Formula	Space group	Case	Method	Remark	Result	experimental value
Ca6Se3TeS2	C2/m	-	DFT-PBEsol	-	mean electronic dielectric constant ε_∞ 5.851; isotropically averaged refractive index n(λ → ∞) 2.419	-
Hf4C2AsSe	P-6m2	-	r2SCAN+SOC	-	cell volume per atom 15.8 Å^3/atom	-
ordered Sn0.3Si0.7	I-4m2	-1% biaxial strain in the (001) plane	r2SCAN+rVV10	-	calculated band-gap energy 0.00 eV	-
Mg6AgGa	I4/mmm	-	DFT-PBEsol	-	ΔH_f -0.08 eV atom⁻¹	-
Nb4B2SnTe	P-6m2	-1.2% uniaxial strain along [11-20]	DFT-HSE06	-	cell volume per atom 16.3 Å^3/atom	-
Y2IrNi3	R-3m	-	DFT-PBEsol	-	elastic stiffness c33 250.5 GPa; elastic stiffness c44 59.14 GPa; Poisson's ratio (Voigt–Reuss–Hill average) 0.333; isotropic aggregate V_P 4.863 km/s; aggregate shear-wave velocity V_S 2.432 km/s; θ_D from elastic constants 326.4 K	-
ZnAlAsTe	R3m	-	PET-OMat-S (machine-learned potential)	-	arithmetic mean of the Voigt and Reuss shear moduli 29.42 GPa; Hill-averaged Young's modulus 74.54 GPa; elastic stiffness c11 98.39 GPa; elastic stiffness c12 31.94 GPa; elastic stiffness c13 27.96 GPa; elastic stiffness c33 107.1 GPa	-
ZrNi2Cd3	P6/mmm	-	PET-OMat-S (machine-learned potential)	-	cell volume per atom 18.2 Å^3/atom	-
CsRbLi4AsP	Pmm2	-	PET-MAD-S 1.6+D3(BJ) (machine-learned potential)	-	frequency of the lowest Γ-point optical mode (negative values denote imaginary frequencies) 53.09 cm-1	-
Cd2Hg4SeS5	Cm	-	DFT-PBEsol	-	cell volume per atom 25.7 Å^3/atom	-
K2SnNbO6	Fm-3m	-	DFT-r2SCAN	doubtful: two programs disagree under PBEsol	⟨d_NN⟩ (Sn site, 6-fold coordination) 2.062 Å	-
YRu2In2C	P4/mmm	-	DFT-PBEsol	-	frequency of the lowest Γ-point optical mode (negative values denote imaginary frequencies) -48.16 cm-1	-
TiN	P63/mmc	started as wurtzite	GFN1-xTB (tight binding)	doubtful: it relaxed to a cell whose proportions differ from the given one's by over 8%	cell volume per atom 10.3 Å^3/atom	TiN (Fm-3m): volume 9.51 Å³/atom (diffraction)
GdMnCo4	F-43m	-	DFT-PBEsol	not the ground state; without LO-TO splitting	highest optical phonon frequency at Γ 327 cm-1	-
Ca2IrB	R3m	-	LDA (VWN)	doubtful	Fermi velocity averaged over the Fermi surface 3.541 10⁵ m/s	-
CaMgSe2	P4/mmm	-1.5% biaxial strain in the (100) plane	PET-OMAD-S+D3(BJ) (machine-learned potential)	-	cell volume per atom 21.5 Å^3/atom	-